First-principles data

Nb₂Ta₅Te (P2₁/c, monoclinic); r²SCAN; ΔEf -0.07 eV atom⁻¹
Ta₂Sb₃Se₂S₂ (P1̄, triclinic); r2SCAN+D4; net magnetic moment μ 0.00 μ_B/atom
WNaS₃(001) surface (P1̄, triclinic); r2SCAN+rVV10; surface formation energy 0.34 J/m2
Co₅Eu(110) surface (Cmcm, orthorhombic); RPBE; E_ads(N) from RPBE -0.65 eV
Tl2Ir2O7 (Imma); r²SCAN; shear modulus 78 GPa; Young modulus 201 GPa
K3MoO4(OH) (Pnma); HSE; calculated band gap 5.19 eV
Zn₂TeO₅(010) surface (Cmcm, orthorhombic); r²SCAN; ionization potential 7.95 eV
In₂AgZrTh₄ (I4/mcm, tetragonal); r²SCAN; ΔE vs. competing phases 42 meV/atom; electronic DOS g(EF) 1.11 per eV per atom
Al₂FeTb (Cmcm, orthorhombic); r²SCAN (remark: 4f moments left out); maximum local magnetic moment 2.37 Bohr magnetons; magnetic polarization J 0.34 T; absolute spin polarisation at the Fermi level 36 %; energy gain of the FM state over the most stable alternative spin configuration 13 meV per magnetic atom
PdHg₂Rb₂I₈ (C2/m, monoclinic); r2SCAN+rVV10; incompressibility 13 GPa
SrCa(CO3)2 (Pmc21); r²SCAN; net magnetic moment μ 0.00 μ_B/atom
BiSbS₃ (R3m, rhombohedral); r2SCAN+rVV10; average volume per atom 25.3 Å^3/atom
spinel Al₂HgS₄; r²SCAN; average volume per atom 19.6 Å^3/atom [experiment: Al2HgS4 (I-4): volume = 22.07 Å³/atom (diffraction)]
Sr₁₀As₂Se₇ (P2₁/c, monoclinic); r²SCAN; incompressibility 41 GPa
PdRhFe₂ (P4mm, tetragonal); r²SCAN (remark: the magnetic order is undecided); maximum local magnetic moment 3.21 Bohr magnetons; magnetic polarization J 1.60 T; absolute spin polarisation at the Fermi level 4 %; energy gain of the FM state over the most stable alternative spin configuration 1 meV per magnetic atom
Mg3MoO6 (R3); r²SCAN; surface V_O formation energy 2.88 eV
CuNd₂KS₄ (Cmcm, orthorhombic), gap: HSE06, wavelength: 589, thickness: 500; r2SCAN with independent particles and HSE06's gap, at long wavelengths; long-wavelength refractive index (IPA) 2.38; Δn(ω→0) in the IPA 0.145
Ga₆Sc₁₇AuO₃₆ (P1, triclinic); HSE; ΔEf -3.10 eV atom⁻¹
Cd₄Ca₇Sb₄Te₅(0001) surface (P3̄m1, trigonal); r2SCAN+rVV10; surface formation energy 0.59 J/m2
Ni₃Li₂O₆ (C2/m, monoclinic); r²SCAN; shear modulus 64 GPa; Young modulus 161 GPa
TaAlN₂(101̄1) surface (P6₃mc, hexagonal); r²SCAN (remark: may be polar); surface formation energy 1.97 J/m2
Mo3Ge2Si4 (Immm), (101) surface; r²SCAN; work function φ 5.03 eV
GeAs₂ (germanium diarsenide) (Pnnm, orthorhombic); r²SCAN; incompressibility 63 GPa
MgZn2O3 (Cmc21); DD-RSH-CAM with spin-orbit coupling; calculated bandgap difference (lowest direct − fundamental, DD-RSH-CAM) 0.00 eV
Al4Sb2Te2Se (Cmc21); r2SCAN+rVV10; D_calc 4.20 g/cc; ΔE vs. competing phases 26 meV/atom; energy of cohesion 3.59 eV atom⁻¹
W₁₇RuNbS₃₅ (P3m1, trigonal); r2SCAN+rVV10; shear modulus 42 GPa; Young modulus 103 GPa
GaPtMg₂ (F4̄3m, cubic); r²SCAN; average volume per atom 16.0 Å^3/atom
Ag₄AuRu₃S₈O₃₂ (C2/m, monoclinic); r²SCAN (remark: the magnetic order is undecided); net magnetic moment μ 0.06 μ_B/atom
Ge3Sb2O9 (P63/m); r²SCAN; maximum eigenvalue of the hole effective-mass tensor 2.46 m_e; VB1–VB2 splitting at the VBM 0.55 eV; smallest separation ΔE_min to the next band for near-edge hole states 0.34 eV; splitting between the spin-up and spin-down valence band maxima 0.00 eV
VMo2Si6 (Immm), (211) surface; r²SCAN; surface formation energy 2.45 J/m2
W8C7 (P-6m2); r²SCAN; ΔEf 0.01 eV atom⁻¹
SnGeSiO6 (P42nm), (110) surface; r²SCAN; surface formation energy 1.14 J/m2